Simulation summary

Ta2SnO6 (C2/c) / RS-DDH / calculated maximum bandgap in the neighbourhood of the Fermi energy: 3.393 eV / calculated highest occupied to lowest unoccupied eigenvalue gap: 3.393 eV
MgCd2Te3 (Cm) / hybrid DFT (HSE06) / calculated maximum bandgap in the neighbourhood of the Fermi energy: 2.087 eV / calculated highest occupied to lowest unoccupied eigenvalue gap: 2.087 eV
Cd2HgSe3 (Imm2), lithium substitutional on mercury, 1 out of 5 / hybrid DFT (HSE06) / calculated maximum bandgap in the neighbourhood of the Fermi energy: 1.191 eV / calculated highest occupied to lowest unoccupied eigenvalue gap: 0.000 eV
BiSbSe2Te (P-1) / rVV10 / calculated maximum bandgap in the neighbourhood of the Fermi energy: 0.302 eV / calculated highest occupied to lowest unoccupied eigenvalue gap: 0.302 eV; vs experiment: BiSbSe2Te (tetradymite solid solution, R-3m): band gap = 0.3 eV (77 K, scanning tunneling spectroscopy)
AgRhSnS4 (Imma), neutral S-on-Rh antisite, 28-atom cell / DFT (LDA) / calculated maximum bandgap in the neighbourhood of the Fermi energy: 0.357 eV / calculated highest occupied to lowest unoccupied eigenvalue gap: 0.000 eV
NaLa2C3O9F (P-6m2) / DSH / calculated maximum bandgap in the neighbourhood of the Fermi energy: 8.590 eV / calculated highest occupied to lowest unoccupied eigenvalue gap: 8.590 eV
Ga2Al3N2P3 (P1) / SCAN+rVV10 / calculated maximum bandgap in the neighbourhood of the Fermi energy: 0.381 eV / calculated highest occupied to lowest unoccupied eigenvalue gap: 0.381 eV
SnGe7Se7Te (Pmm2), neutral selenium vacancy (site 4 of 5), 32-site supercell / DFT (LDA) / calculated maximum bandgap in the neighbourhood of the Fermi energy: 0.204 eV / calculated highest occupied to lowest unoccupied eigenvalue gap: 0.000 eV